B20 nickel monosilicide by optB88-vdW (remark: doubtful: it includes the strain energy of another functional's geometry) → formation energy per atom -0.27 eV atom⁻¹; vs lab value: NiSi (Pnma): formation enthalpy = -89.6 kJ/mol (298 K)
VTaTi2Si8 in C222 by PBEsol → mean Ta–neighbor distance (10 nearest neighbors) 2.677 Å
In6P5As in R3 by PET-OMAD-S (machine-learned potential) → formation energy per atom -0.20 eV atom⁻¹
Mo2N in R-3m, (10-11) surface, 4.9 Å film by PBEsol → work function Φ 4.28 eV; vs lab value: Mo2N (phase not stated): work function = 5.33 eV
Y2Al3SnSi in Cm, Sb substituting for Sn, 1 in 4 by r2SCAN → ΔE_sub -0.28 eV
GaAl5P3As3 in P31m by r²SCANh → theoretical bandgap 2.17 eV
TiLiO2 in I41/amd, Pb_Li center, 12.5% Pb by PBE → unit cell dimension a 4.189 Å, lattice constant c 8.744 Å, ⟨d⟩ from the doped site to its 6 NNs 2.354 Å, ΔV/V (per-atom volumes) 8.901 %
tetragonal chromium monoboride by LDA (remark: doubtful: it includes the strain energy of another functional's geometry) → formation energy per atom -0.59 eV atom⁻¹; vs lab value: CrB (Cmcm): formation enthalpy = -75.31 kJ/mol (298 K)
MoWSe4 in C2/m, Bi_Mo center, 1 in 4 by PBE+D3(BJ) → theoretical occupied-unoccupied gap 0.000 eV
MnWAs(100) slab in P4/nmm, 5.7 Å film by PBE (remark: doubtful) → mean nearest-neighbour distance 2.462 Å, slab thickness between the outermost nuclei 4.096 Å, minimum atomic pair distance r_min 2.379 Å
Pb4SSe2Te in Pmmm by LDA → formation energy per atom -0.48 eV atom⁻¹
Sn2Cu5Ag in Amm2, Au_Cu center (site 1 of 3), 20% Au by PBE → D(E) averaged from about 0.4 eV below to about 0.4 eV above EF 0.267 states/eV per atom
Pt3Se2Te4 in Cm, (010) surface, 4.0 Å film by PBE → mean nearest-neighbour distance 2.499 Å, slab thickness between the outermost nuclei 3.605 Å, minimum atomic pair distance r_min 2.417 Å
titanium nitride (TiN) by PBE → D(E) averaged from about 0.4 eV below to about 0.4 eV above EF 0.395 states/eV per atom
AlGa2N3 in I-4m2, P_N center (next to 4 Ga), 1 in 15 by PBEsol → unit cell dimension a 3.201 Å, lattice constant c 13.49 Å, ⟨d⟩ from the doped site to its 4 NNs 2.218 Å, ΔV/V (per-atom volumes) 4.109 %
beta-molybdenum disilicide(11-20) slab, 3.8 Å film by HSE06 → work function Φ 4.48 eV; vs lab value: MoSi2 (I4/mmm): work function = 4.73 eV
ReMoNbS6 in Cm, 2D sheet, 1 layer by PBE0 → ionisation energy 6.46 eV
MoTiGe2Si2(100) slab in C2, 8.4 Å film by r2SCAN → D(E) averaged from about 0.2 eV below to about 0.2 eV above EF 0.505 states/eV per atom
Ga2PAs(11-20) slab in P3m1, 7.8 Å film by PBEsol → mean nearest-neighbour distance 2.348 Å, slab thickness between the outermost nuclei 6.489 Å, minimum atomic pair distance r_min 2.300 Å
Al3PAs2 in Imm2, neutral Al-on-As antisite, 30-atom cell by r²SCAN+D3(BJ) → largest single-site spin moment (m_max) 0.171 μB
TlPbI3 in Cmcm, (110) surface, 8.7 Å film by r2SCAN → mean nearest-neighbour distance 3.124 Å, slab thickness between the outermost nuclei 7.514 Å, minimum atomic pair distance r_min 3.005 Å
Co2C in Pnnm, (100) surface, 4.3 Å film by WC → D(E) averaged from about 0.2 eV below to about 0.2 eV above EF 1.230 states/eV per atom, spin polarisation near the Fermi level -58.40 %, largest single-site spin moment (m_max) 1.004 μB
NbTaTiC3(110) slab in I4mm, 4.4 Å film by MACE-MPA-0 (machine-learned potential) → specific surface energy 2.01 J/m2
Ga4PAs2Sb in R3m, Te_Sb center, 1 in 4 by PBE (remark: doubtful: it includes the strain energy of another functional's geometry) → ΔE_sub -0.04 eV
Al2BiLaO6 in R32, Zr_Bi center, 1 in 4 by PBEsol → ΔE_sub -3.19 eV
Sn3Ge2Pb in Imm2 by PET-OMAD-S (machine-learned potential) → volume per atom 31.5 Å³ per atom
Li2KPS4(100) slab in I-42m, 6.5 Å film by PBE → E_vac − E_CBM 2.89 eV
GaNaSe2(101) slab in I4/mcm, 7.4 Å film by PBE0@PBE → E_vac − E_CBM 2.91 eV
NbLi3Te4 in P-43m by PET-OMAD-S (machine-learned potential) → formation energy per atom -0.60 eV atom⁻¹
W2TaTi in Cmm2 by PBE → transverse sound velocity vt of the polycrystalline aggregate 2.173 km s⁻¹, Debye temperature (elastic) 284.5 K
Ga2TeSe in P63mc by PBE+D3(BJ) → theoretical smallest valence-to-conduction band gap at the same k-point 0.369 eV; vs lab value: GaTe0.5Se0.5 (alloy, monoclinic, C2/m): band gap = 1.8 eV (nanostructure, photoluminescence)
Ga3In3As4Sb2 in P3m1, Ge_Sb center (next to 4 Ga), 1 in 6 by PBEsol (remark: doubtful) → ΔE_sub 0.42 eV